Compound & Symmetry & System & Theory & Remark & Result & experimental value \\
\hline
orthorhombic Nb$_{2}$Mo$_{4}$Co$_{3}$Ru$_{3}$ & Pmm2 & SL with (m, n) = (1, 1) & MACE-MPA-0 (machine-learned potential) & - & volume 14 Å³ per atom & - \\
LiCoIrSi & F-43m & 1 + 1 superlattice & LDA & - & density of states within about 0.4 eV of the Fermi level 0.565 states/eV per atom; shear modulus (Hill average) 121.0 GPa; Young's modulus (Hill average) 309.0 GPa; highest zone-centre vibration of the computed cell 545.4 cm⁻¹; Poisson's ratio (Hill average) 0.277; longitudinal speed of sound in a polycrystal 5.977 km/s & - \\
tetragonal iron hemiboride & I4/mcm & - & PBEsol & - & volume 9 Å³ per atom & volume 9.24 Å³/atom (diffraction) \\
tetragonal Mg$_{2}$RuAg & P4/mmm & - & rMS-RPBEl & - & density of states within about 0.4 eV of the Fermi level 0.512 states/eV per atom & - \\
MnVFeSi & F-43m & 1 + 1 superlattice & r2SCAN & not the ground state; doubtful & density of states within about 0.4 eV of the Fermi level 0.656 states/eV per atom; spin polarisation near the Fermi level -32.06 %; largest spin moment on one atom 3.141 μB & - \\
Ni4Au & Immm & - & PBEsol+DMFT & - & largest lasting moment of a d shell in the paramagnet 0.359 μB; largest instantaneous moment of a d shell 1.037 μB; mass enhancement of the quasiparticles 2.478 & - \\
monoclinic SrCaPd$_{2}$Ga & C2 & SL with (m, n) = (1, 1) & HSEsol & - & theoretical band gap 0.0 eV & - \\
monoclinic CrMnAsP & Pm & SL with (m, n) = (1, 1) & SevenNet-0 (machine-learned potential) & - & volume 13 Å³ per atom & - \\
tetragonal HfRu$_{2}$Cu & P4/mmm & - & r2SCAN & - & lattice constant a 3.916 Å; lattice constant c 3.800 Å; density 12.66 g/cm³; mean distance to the nearest neighbour 2.728 Å; mean distance from Ru to its 12 nearest neighbours 2.742 Å & - \\
MgZnC2N4 & R-3m & 2 + 2 superlattice & PBEsol & - & volume 11 Å³ per atom & - \\
hexagonal Zr$_{3}$Sn & P6$_{3}$/mmc & - & r2SCAN & - & volume 22 Å³ per atom & Zr3Sn (Pm-3n): volume 22.31 Å³/atom (diffraction) \\
ordered Ga$_{0.5}$Al$_{0.5}$Se$_{0.5}$S$_{0.5}$ & - & nanosheet, double layer, interlayer rotation 180°, Se at the S top site & HSE06+D3 & doubtful & ionization energy 5.5 eV & - \\